[RPBE] Fe3CoB4 [Pm], +1.5% uniaxial strain along [010]: density of states within about 0.2 eV of the Fermi level = 0.686 states/eV per atom, spin polarisation near the Fermi level = -68.43 %, largest spin moment on one atom = 1.340 μB
[GGA-PBE] Eu3GaO [Pm-3m] (remark: doubtful): density of states within about 0.2 eV of the Fermi level = 2.007 states/eV per atom, spin polarisation near the Fermi level = 55.72 %
[GGA-PBE] NbSi2C2Sn [P3m1]: density of states within about 0.2 eV of the Fermi level = 0.688 states/eV per atom
[GGA-PBE] CrMnPBi [P3m1]: density of states within about 0.2 eV of the Fermi level = 0.694 states/eV per atom, mean Fermi velocity = 2.967 10⁵ m/s, spin polarisation near the Fermi level = -5.29 %, largest spin moment on one atom = 2.392 μB
[GGA-PBEsol] Mn6ZnGeC2 [P4/mmm], +4.5% shear strain between [100] and [001]: density of states within about 0.2 eV of the Fermi level = 0.763 states/eV per atom, spin polarisation near the Fermi level = -41.64 %, largest spin moment on one atom = 2.175 μB, energy relative to the unstrained cell = 4.415 meV/atom, shear stress = 3.069 GPa
[r²SCAN] ZrW2MoN4 [P3m1], +3% uniaxial strain along [11-20], other dimensions held: density of states within about 0.2 eV of the Fermi level = 0.380 states/eV per atom, uniaxial stress, positive in tension = 15.22 GPa
[GGA-PBEsol] PdNi3Ge4 [Pm]: density of states within about 0.2 eV of the Fermi level = 0.344 states/eV per atom
[r²SCAN] HfZrN2 [P4/mmm], -2% biaxial strain in the (001) plane: density of states within about 0.2 eV of the Fermi level = 0.290 states/eV per atom, mean Fermi velocity = 10.56 10⁵ m/s
[vdW-DF-cx] InGaTe2 [I4cm]: density of states within about 0.2 eV of the Fermi level = 0.086 states/eV per atom
[GGA-PBE] Ag2CuTi [P4/mmm], at 16 GPa: density of states within about 0.2 eV of the Fermi level = 1.260 states/eV per atom, mean Fermi velocity = 2.280 10⁵ m/s, spin polarisation near the Fermi level = 42.23 %, largest spin moment on one atom = 0.946 μB
[rev-vdW-DF2] Pt3S2Se4 [C2/m]: density of states within about 0.2 eV of the Fermi level = 0.163 states/eV per atom
[MS2] WC-type MoP: density of states within about 0.2 eV of the Fermi level = 0.382 states/eV per atom, mean Fermi velocity = 6.240 10⁵ m/s
[GGA-PBEsol] NiAl4 [R-3m]: density of states within about 0.2 eV of the Fermi level = 0.386 states/eV per atom
[rev-vdW-DF2] InBNBi [Cm], on the lattice of InBNSb: density of states within about 0.2 eV of the Fermi level = 0.322 states/eV per atom, mean Fermi velocity = 7.356 10⁵ m/s
[GGA-PBEsol] NbGeSb [P4/nmm], -1.5% uniaxial strain along [110]: density of states within about 0.2 eV of the Fermi level = 0.249 states/eV per atom, energy relative to the unstrained cell = 3.621 meV/atom, uniaxial stress, positive in tension = -4.246 GPa
[GGA-PBEsol] TiGe2 [I4/mmm]: density of states within about 0.2 eV of the Fermi level = 0.647 states/eV per atom, mean Fermi velocity = 4.442 10⁵ m/s, Drude plasma energy (mean over directions) = 5.184 eV, Drude plasma energy (in the basal plane) = 5.899 eV, Drude plasma energy (along c) = 3.321 eV, resistivity times mean free path, ρλ (mean over directions) = 10.66 10⁻¹⁶ Ω m²
[GGA-PBE] YbNi2SiGe [I4mm], +2.25% shear strain between [100] and [001] (remark: doubtful): density of states within about 0.2 eV of the Fermi level = 0.615 states/eV per atom
[revPBE] NaFeAs [P4/nmm] (remark: doubtful): density of states within about 0.2 eV of the Fermi level = 0.512 states/eV per atom
[WC] rock-salt YSe [Fm-3m]: density of states within about 0.2 eV of the Fermi level = 0.517 states/eV per atom, mean Fermi velocity = 8.163 10⁵ m/s
[BLYP] Pb2GeGa5 [P3m1]: density of states within about 0.2 eV of the Fermi level = 0.425 states/eV per atom
[LDA] Pt2Ni2GeSi3 [P4mm], -2% biaxial strain in the (001) plane: density of states within about 0.2 eV of the Fermi level = 0.296 states/eV per atom
[RPBE] MoAl2 [Cmmm]: density of states within about 0.2 eV of the Fermi level = 0.746 states/eV per atom
[GGA-PBEsol] Ag: density of states within about 0.2 eV of the Fermi level = 0.263 states/eV per atom, mean Fermi velocity = 14.16 10⁵ m/s, shear modulus (Hill average) = 35.14 GPa, Young's modulus (Hill average) = 96.05 GPa, elastic constant C11 = 145.1 GPa, elastic constant C12 = 107.8 GPa; vs experiment: shear modulus 27 GPa, Young's modulus 75.8 GPa (fcc, average), C11 124 GPa (single crystal, 300 K), C12 90 GPa (fcc, single crystal)
[vdW-DF-cx] TaWNbP3 [Cm]: density of states within about 0.2 eV of the Fermi level = 0.363 states/eV per atom
[GGA-PBE] TaOsInZn [P4mm], at 8 GPa: density of states within about 0.2 eV of the Fermi level = 0.638 states/eV per atom, mean Fermi velocity = 4.403 10⁵ m/s
[LAK] Si4GeC3 [P-43m], -0.5% uniaxial strain along [111] (remark: doubtful): density of states within about 0.2 eV of the Fermi level = 0.084 states/eV per atom
[r²SCAN] Hf2CN [P4/mmm], at 8 GPa: density of states within about 0.2 eV of the Fermi level = 0.197 states/eV per atom, mean Fermi velocity = 9.814 10⁵ m/s
[LDA] Cr2PBr2I [Pmm2], +1.5% shear strain between [100] and [001]: density of states within about 0.2 eV of the Fermi level = 0.309 states/eV per atom, spin polarisation near the Fermi level = 99.99 %, largest spin moment on one atom = 3.587 μB
[MS2] NiCuAl2 [P4/mmm], +1.5% biaxial strain in the (001) plane: density of states within about 0.2 eV of the Fermi level = 0.256 states/eV per atom, mean Fermi velocity = 8.700 10⁵ m/s
[GGA-PBEsol] HfWTi2Si4 [Pm], -1% uniaxial strain along [010]: density of states within about 0.2 eV of the Fermi level = 0.529 states/eV per atom, energy relative to the unstrained cell = 0.729 meV/atom, uniaxial stress, positive in tension = -1.623 GPa
[LDA] WC-type NbN [P-6m2], at 5 GPa: density of states within about 0.2 eV of the Fermi level = 0.123 states/eV per atom
[LDA] In3Sn [Cmmm]: density of states within about 0.2 eV of the Fermi level = 0.429 states/eV per atom, mean Fermi velocity = 10.32 10⁵ m/s